1. Ba3ZnAl4 (010) (Pmmn): r²SCAN specific surface energy 0.5 J m-2
2. InO (I4/mmm): r2SCANh E_f -1.6 eV atom⁻¹
3. A15 V3As: r²SCAN B_0 208 GPa
4. hessite (Ag2Te): r2SCAN+rVV10 calculated band gap 0.0 eV; vs experimental value: band gap 0.06 eV
5. CaAl2O4 (P21/m): DD-r2SCANH excess of the smallest direct bandgap over the fundamental bandgap at the DD-r2SCANH level 0.00 eV
6. Ti2TaAlC2 (P63/mmc): r²SCAN net magnetization 0.0 μB per atom
7. GaSn2Sb (I-42d): r2SCAN+rVV10 phonon mean free path at which the normalized cumulative κ_L reaches 0.5 (BTE with r2SCAN, T = 300 K) 263.5 nm, four-phonon scattering fraction for heat-carrying modes at room temperature from the Boltzmann transport equation with r2SCAN 14.7 %
8. TiSn4O10 (112) (P-1): r²SCAN specific surface energy 1.1 J m-2